- SnPbSe₂ (P4/mmm): PET-OMAD-S (machine-learned potential) volume 27.4 Å³/atom
- YTi₂Ga₄ (I4/mmm): LDA volume 16.7 Å³/atom [experiment: volume 17.65 Å³/atom (diffraction)]
- Zn3HgCd4Te8 (C2): PET-OMat-S (machine-learned potential) volume 33.7 Å³/atom
- In₄NSbAs₂ (P1): PBEsol volume 25.8 Å³/atom
- GeSb2Te4 (C2/m): r2SCAN volume 29.9 Å³/atom
- ZB InP: PBE volume 26.4 Å³/atom [experiment: volume 25.27 Å³/atom (diffraction)]
- CuSnO₂ (P4mm): LDA volume 14.6 Å³/atom
- ordered Mg₀.₄Zn₀.₆Te (Imm2): PBEsol volume 30.1 Å³/atom
- vacancy-ordered double perovskite Cs2TeBr6 (Fm-3m): PBE volume 40.3 Å³/atom [experiment: volume 35.85 Å³/atom (diffraction)]
- GeSiN2O (Cm): SevenNet-l3i5 (machine-learned potential) volume 13.0 Å³/atom
- InGaNSb (P3m1): PET-OMat-S (machine-learned potential) volume 22.4 Å³/atom
- ScAl₃O₆ (P3̄m1): SevenNet-l3i5 (machine-learned potential) volume 10.0 Å³/atom
- In₂GaAlSe₃S₃ (P1): r2SCAN volume 21.7 Å³/atom
- NaSbTe2 (P3m1): PBEsol volume 38.2 Å³/atom
- zinc blende ZnS: PBEsol volume 19.2 Å³/atom [experiment: volume 19.09 Å³/atom (diffraction)]
- TiNbO4 (Cmmm): r2SCAN volume 11.1 Å³/atom
- Bi₄Sb₂Se₃Te₆ (Cm): PET-OMAD-S+D3(BJ) (machine-learned potential) volume 29.2 Å³/atom
- K5BaSrSb3 (I-4m2): PBE+D4 volume 43.4 Å³/atom
- ordered Sn₀.₈₇₅Si₀.₁₂₅ (P4̄3m): PBE volume 34.4 Å³/atom
- CuOsO₃ (R3̄c): SevenNet-0 (machine-learned potential) volume 10.7 Å³/atom
- CaMgSi (Pnma): PET-OMat-S (machine-learned potential) volume 22.9 Å³/atom [experiment: volume 22.93 Å³/atom (296 K, diffraction)]
- α-GeSe (Pnma): rev-vdW-DF2 volume 23.6 Å³/atom [experiment: volume 22.91 Å³/atom (diffraction)]
- ordered NiCl₁.₅Br₀.₅ (C2/m): rev-vdW-DF2 volume 20.5 Å³/atom
- Pb2AlGa3O8 (P1): PBEsol volume 14.8 Å³/atom